Simulation summary

Calculations on Fe4Ni in R-3m with MEAM (force field) yield a shear modulus (Hill average) of 51.87 GPa, a Young's modulus (Hill average) of 141.6 GPa, an elastic constant C11 of 274.9 GPa, an elastic constant C12 of 139.3 GPa, an elastic constant C13 of 116.8 GPa and an elastic constant C33 of 283.2 GPa. With PET-MAD-S 1.6 (machine-learned potential), we obtain for tetragonal Ti2CO2 in I-4m2 (remark: without LO-TO splitting) a highest zone-center phonon frequency of 757 cm-1. With PBEsol, we obtain for tetragonal ordered ScTa0.5Nb0.5O4 in I-4 a volume of 10.7 Å³/atom. With r²SCAN, we obtain for monoclinic CrTi2N3 in C2/c a net magnetic moment of 0.33 μB/atom. With revPBE, we obtain for α-PbO2-type tin(IV) oxide in Pbcn a volume of 12.9 Å³/atom. Experimentally, SnO2 (P42/mnm) has a volume of 11.92 Å³/atom (diffraction). Calculations on cubic CuCoNb6 in Pm-3 (uniaxial strain ∥ [001]: -1.6%) with PBEsol yield a volume of 15.8 Å³/atom. With r²SCAN, we obtain for rhombohedral ordered Ga0.5Al1.5O3 in R-3 (R-3-ordered, unlike-pair fraction 50%) (remark: doubtful: it includes the strain energy of another functional's geometry) an energy relative to the R3 order of 3.393 meV/atom. With MACE-MPA-0 (machine-learned potential), we obtain for orthorhombic ordered Hf0.25Zr0.5Ti0.25O2 in Pmm2 a volume of 10.8 Å³/atom. Calculations on trigonal V2CaAs2 in P-3m1 ((0001) plane strained biaxially by -0.75%) with PBE yield a lattice constant a of 3.915 Å, a lattice constant c of 7.343 Å, a density of 4.973 g/cm³, a mean distance to the nearest neighbour of 2.577 Å, a shortest distance from Ca to its first shell of neighbours of 2.958 Å and a longest distance from Ca to its first shell of neighbours of 2.958 Å. Calculations on tetragonal NbLi4O4 in I4/m with MACE-MPA-0 (machine-learned potential) yield a volume of 11.0 Å³/atom. Calculations on monoclinic ordered Ge1.5Si1.5N4 in Pm with LDA (remark: doubtful) yield a mean electron effective mass of 0.47 m_e. With PBEsol, we obtain for monoclinic TaHfN2 in C2/m a volume of 11.2 Å³/atom. With MACE-MPA-0 (machine-learned potential), we obtain for WVSi4 in I41/amd a volume of 13.2 Å³/atom. Calculations on hexagonal InAgPCl in P-6m2 (at 4 gigapascals) with rVV10 yield a density of states within about 0.2 eV of the Fermi level of 0.482 states/eV per atom and a mean Fermi velocity of 5.577 10⁵ m/s. With PBEsol, we obtain for orthorhombic GeSi2N4 in Imma (shear strain of +2.25% between the [010] and [001] directions) a lowest optical phonon at the zone centre (negative if imaginary) of 171.4 cm⁻¹, a mean electronic relative permittivity of 5.811 and a long-wavelength refractive index (mean over directions) of 2.411. With PBEsol, we obtain for In5As3Sb2 in I-4m2 a formation energy of -0.13 eV/atom.